First-principles data

crystal & space group & system & functional & result & expt. \\
\hline
LiNbO3-type SnZnO3 & - & under uniaxial strain of +2.25% in the [0001] direction & DFT (r2SCAN) & lattice constant a 5.239 Å; lattice constant c 14.34 Å; density 6.784 g/cm³; mean distance to the nearest neighbour 2.005 Å; shortest distance from Sn to its first shell of neighbours 2.049 Å; longest distance from Sn to its first shell of neighbours 2.106 Å & unstrained SnZnO3 (R3c): a = 5.262, c = 14.003 Å (powder) \\
BiFeO4 & Cmmm, orthorhombic & - & DFT (r2SCAN) & lattice constant a 6.630 Å; lattice constant b 6.787 Å; lattice constant c 3.228 Å; density 7.520 g/cm³; mean distance to the nearest neighbour 2.030 Å; mean distance from Bi to its 6 nearest neighbours 2.110 Å & - \\